{"compound": "Hg2Zn3S3Te2", "space_group": "R3m", "method": "GGA-PBEsol", "remark": "without LO-TO splitting", "top zone-centre optical mode [cm^-1]": 317}
{"compound": "cubic NaCaHgSb (sodium calcium mercury antimonide)", "space_group": "F-43m", "method": "r²SCAN", "atomic volume [A^3/atom]": 27.1}
{"compound": "tetragonal Ti-Zn compound TiZn3", "space_group": "P4/mmm", "method": "HSE06", "ΔE_f [eV per atom]": -0.14}
{"compound": "rhombohedral SrSnTe2 (strontium tin telluride)", "space_group": "R-3m", "method": "evGW0@r²SCAN", "calculated min. direct gap [eV]": 1.770}
{"compound": "cubic HgTe (mercury telluride)", "space_group": "F-43m", "method": "r²SCAN", "atomic volume [A^3/atom]": 35.5, "expt.": "volume 33.50 Å³/atom (diffraction)"}
{"compound": "trigonal TlNaCu2Se2 (thallium sodium copper selenide)", "space_group": "P-3m1", "method": "r²SCAN", "ΔE_f [eV per atom]": -0.54}
{"compound": "Pt7Ni2", "space_group": "P-31m", "method": "MEAM (force field)", "second-order elastic constant C44 [GPa]": 61.55, "ν_VRH": 0.381, "speed of sound (longitudinal, polycrystalline) [km s⁻¹]": 4.312, "polycrystalline transverse sound velocity [km s⁻¹]": 1.893, "Debye temperature derived from elastic moduli [K]": 262.6}
{"compound": "Rb2VBr4I2", "space_group": "C2/m", "method": "GGA-PBEsol", "atomic volume [A^3/atom]": 33.1}
{"compound": "orthorhombic RbAgO2 (rubidium silver oxide)", "space_group": "Cmcm", "method": "LDA", "ΔE_f [eV per atom]": -0.94}
{"compound": "CaNiAgSi2", "space_group": "F222", "method": "LDA (VWN)", "electronic density of states near the Fermi level (within about 0.4 eV) [states/eV per atom]": 0.526}
{"compound": "hexagonal Ni-In compound Ni5In", "space_group": "P-62m", "method": "PBEsol+SOC", "electronic density of states near the Fermi level (within about 0.2 eV) [states/eV per atom]": 1.384, "max. atomic spin moment m_s [Bohr magnetons]": 0.346, "largest magnitude of the atomic orbital moment μ_L [Bohr magnetons]": 0.036}
{"compound": "trigonal Zn4Cd2S3Se3", "space_group": "P3m1", "method": "PET-OMAD-S (machine-learned potential)", "atomic volume [A^3/atom]": 22.5}
{"compound": "orthorhombic Ru4Sr2Ge2AsP", "space_group": "Amm2", "method": "LDA", "atomic volume [A^3/atom]": 17.9}
{"compound": "orthorhombic AlInBAs3", "space_group": "Pmn2_1", "system": "cell parameters taken from InAlBP3", "method": "r²SCAN", "mean nearest-neighbour distance [Å]": 2.206, "avg. 1NN shell distance (As site) [Å]": 2.236}
{"compound": "tetragonal La2Ru4ZnSi3 (lanthanum ruthenium zinc silicide)", "space_group": "P-4m2", "method": "GGA-PBEsol", "ΔE_f [eV per atom]": -0.63}
{"compound": "tetragonal Hf3Si2 (hafnium silicide)", "space_group": "P4/mbm", "system": "ε_biax = -3% in the (110) plane, all other strains zero", "method": "MACE-MPA-0 (machine-learned potential)", "strain energy per atom [meV/atom]": 38.00, "avg. in-plane stress (+ = tension) [GPa]": -12.54}
{"compound": "orthorhombic IrPdO4 (iridium palladium oxide)", "space_group": "Cmmm", "system": "(001) plane strained biaxially by +0.75%", "method": "HSE06", "atomic volume [A^3/atom]": 10.6}
{"compound": "BaInAlGe2", "space_group": "P3m1", "method": "HSE12s+SOC", "electronic density of states near the Fermi level (within about 0.2 eV) [states/eV per atom]": 0.056}
{"compound": "trigonal Al4Ga2N5P", "space_group": "P3m1", "system": "(11-20) plane strained biaxially by +2.25%", "method": "PET-OMat-S (machine-learned potential)", "lowest zone-center optical phonon frequency (negative if imaginary) [cm^-1]": 72.40}
{"compound": "rhombohedral ZrGe3Si2N8", "space_group": "R-3m", "method": "GGA-PBEsol", "ΔE_f [eV per atom]": -0.49}
{"compound": "monoclinic Ca3Sn2PbTe6 (calcium tin lead telluride)", "space_group": "C2/m", "system": "(001) plane strained biaxially by +0.5%", "method": "r²SCAN", "lowest zone-center optical phonon frequency (negative if imaginary) [cm^-1]": -41.96}
{"compound": "tetragonal Lu-Rh-Ni compound Lu2RhNi", "space_group": "P4/mmm", "method": "GGA-PBEsol", "B_0 [GPa]": 120}
{"compound": "AlBAs2", "space_group": "R3m", "system": "-3% uniaxial strain along [1-100]", "method": "HSE06", "atomic volume [A^3/atom]": 17.8}
{"compound": "Pd3S", "space_group": "Cmcm", "method": "r²SCAN", "lowest zone-center optical phonon frequency (negative if imaginary) [cm^-1]": 67.41}
{"compound": "cubic CsKS (cesium potassium sulfide)", "space_group": "F-43m", "method": "GGA-PBEsol", "B_0 [GPa]": 18}
{"compound": "tetragonal BaAu2O4 (barium gold oxide)", "space_group": "I4_1/a", "system": "uniaxially strained by -1.2% along [001]", "method": "PET-OMAD-S+D3(BJ) (machine-learned potential)", "atomic volume [A^3/atom]": 14.6, "expt.": "unstrained BaAu2O4 (I41/a): volume 15.14 Å³/atom (diffraction)"}
{"compound": "cubic Cs2NaRhF6 (cesium sodium rhodium fluoride)", "space_group": "Fm-3m", "system": "ε_biax = +4.5% in the (001) plane, all other strains zero", "method": "PBEsol+DMFT", "maximum PM-phase persistent d-shell moment [Bohr magnetons]": 0.033, "maximum instantaneous local moment of a d shell [Bohr magnetons]": 0.788}
{"compound": "NaIn2GaI4", "space_group": "P2/m", "system": "+1.5% uniaxial strain along [001], other dimensions held", "method": "GGA-PBEsol", "remark": "doubtful", "average ε_∞": 7.068, "static refractive index n(0) averaged over directions": 2.659}
{"compound": "SnSi7C8", "space_group": "F-43m", "method": "GFN1-xTB (tight binding)", "atomic volume [A^3/atom]": 11.5}
{"compound": "ZrCo2BSi", "space_group": "I4mm", "method": "HSE06", "B_0 [GPa]": 225}
{"compound": "monoclinic Ca5VO6 (calcium vanadium oxide)", "space_group": "C2/m", "system": "uniaxially strained by -1% along [010]", "method": "vdW-DF-C09", "remark": "not the ground state", "total magnetic moment per atom [μB per atom]": 0.25}
{"compound": "tetragonal MgY2ScP (magnesium yttrium scandium phosphide)", "space_group": "P4/mmm", "method": "GGA-PBEsol", "second-order elastic constant C33 [GPa]": 145.2, "second-order elastic constant C44 [GPa]": 27.53, "ν_VRH": 0.241, "speed of sound (longitudinal, polycrystalline) [km s⁻¹]": 5.771, "polycrystalline transverse sound velocity [km s⁻¹]": 3.373, "Debye temperature derived from elastic moduli [K]": 369.6}